First-principles data

r²SCAN+rVV10 gives cubic SbTe (Fm-3m) a calculated band gap of 0.00 eV.
r²SCAN gives triclinic Bi3SbO7 (P-1) a formation energy of -1.42 eV/atom.
r²SCAN+rVV10 gives orthorhombic Ba2Ge2Te5 (Pna2_1) a shear modulus of 18 GPa and a Young's modulus of 44 GPa.
an independent-particle absorption spectrum (r²SCAN, shifted to HSE06's gap) predicts that triclinic LiMg11HgAu5Al6O24 (P-1) has a calculated height of the onset of absorption above the band gap of 0.07 eV, a birefringence at 589 nm of 0.439 and a refractive index at 589 nm of 2.40.
HSE predicts that CuAuAl2Te4 (I-42m) has a net magnetic moment of 0.00 μB/atom.
r²SCAN+U predicts that BaMoO3 (P4/mmm) has a formation energy of -2.64 eV/atom. Experimentally, BaMoO3 (Pm-3m) has a formation enthalpy of -1234 kJ/mol.
r²SCAN gives an orthorhombic Be2Ga2O5(100) slab (Ima2) a surface energy of 1.14 J/m2.
r²SCAN gives the (10-1) surface of La3Lu5Pd4 (Pm) a surface energy of 1.06 J/m2.
r²SCAN predicts that rhombohedral Mn4Fe8GeSi3 (R-3m) has a formation energy of -0.12 eV/atom.
r²SCAN gives CuAlS2 (P-4m2) a net magnetic moment of 0.00 μB/atom.
r²SCAN predicts that tetragonal Mg2SiTe4 (I-4) has a bulk modulus of 28 GPa.
r²SCAN+U predicts that tetragonal FeAl2O4 (I4_1/amd) has a density of 4.26 g/cm³ and an energy above competing phases of -7 meV/atom. Measurements on FeAl2O4 (hercynite, spinel, Fd-3m) find a density of 4.265 g/cm³ (298 K, X-ray diffraction).
r²SCAN gives Ca3InN (Pm-3m) a phonon-limited resistivity at 300 K of 28.0 μΩ cm.
HSEsol gives orthorhombic AgNiCoO4 (Pmn2_1) a calculated least direct gap of 2.20 eV, a density of 6.02 g/cm³ and an energy above competing phases of 92 meV/atom.
r²SCAN+U gives orthorhombic Ni4Nb2O9 (Pbcn) a volume of 10.6 Å³/atom. Experiment gives it a volume of 10.57 Å³/atom (diffraction).
r²SCAN gives monoclinic HBO2 (Cc) a density of 2.58 g/cm³, an energy above competing phases of 47 meV/atom and a cohesive energy of 5.51 eV/atom. In experiments on HBO2 (metaborite, cubic, P-43n), the density is 2.47 g/cm³.
r²SCAN predicts that the (010) surface of Ga8Ge (Fmmm) has a surface energy of 0.41 J/m2.
r²SCAN predicts that Cu2PtSc3O6 (P-3m1) has a width of the hyperbolic range of photon energy of 0.45 eV, a chroma C* of 6, a lightness L* of 50, a redness a* of -2, a yellowness b* of -5 and a least plasma energy over polarisations of 0.00 eV.
r²SCAN gives a marcasite RuP2(010) slab a surface energy of 1.72 J/m2.
r²SCAN predicts that cubic Sc4P3S (Pm-3m) has a volume of 18.5 Å³/atom.
optB88-vdW gives orthorhombic KBaBi (Pnma) a volume of 42.1 Å³/atom.
r²SCAN gives trigonal GdZr2Ni2RuSb3 (P3m1) a shear modulus of 66 GPa and a Young's modulus of 167 GPa.
r²SCAN gives LaCu2P2 (I4/mmm) a bulk modulus of 103 GPa.
r²SCAN, intrinsic part, bands filled at 300 K predicts that monoclinic Ta3Mo3N4 (Cm) has a spin Hall conductivity in r2SCAN of -42 ħ/e S/cm and a spin Hall conductivity in r2SCAN with the spin along its own flow of 145 ħ/e S/cm.
r²SCAN gives LaGa6 (P4/mmm) a volume of 20.3 Å³/atom.
Boltzmann equation in PET-OMat, on a structure that the potential relaxed and DFT didn't gives monoclinic Tb4Ga2O9 (P2_1/c) (temperature: 300) a share of the lattice thermal conductivity that is tunnelling between modes at 300 K by the Boltzmann equation in a learned potential of 37.00 %, a share of the heat-carrying phonons' scattering that is by four-phonon collisions at 300 K by the Boltzmann equation in a learned potential of 10.0 %, a free path beyond which half of the heat is carried at 300 K by the Boltzmann equation in a learned potential of 25.4 nm, a lattice thermal conductivity along a at 300 K by the Boltzmann equation in a learned potential of 1.73 W/(m K), a lattice thermal conductivity along b at 300 K by the Boltzmann equation in a learned potential of 1.24 W/(m K) and a lattice thermal conductivity along c at 300 K by the Boltzmann equation in a learned potential of 1.28 W/(m K).
DD-RSH-CAM with spin-orbit coupling predicts that triclinic AgMgBe2AlTe5 (P1) has a calculated excess of the least direct gap over the band gap by DD-RSH-CAM of 0.39 eV.
HSE predicts that Zn4GeO6 (R3) has a net magnetic moment of 0.00 μB/atom.
r²SCAN+U gives CrVF4 (C2/m) a density of 3.89 g/cm³ and an energy above competing phases of 19 meV/atom.
r²SCAN gives a cubic PoO2(111) slab (Pa-3) (remark: perhaps lowered by a distortion) a surface energy of 0.47 J/m2.
r²SCAN predicts that an orthorhombic HfVMo(001) slab (Imma) has a work function of 3.74 eV.
r²SCAN+D4 predicts that a triclinic (BF3)(SeOF2)(CF4)2(011) slab (P1) has a surface energy of 0.06 J/m2.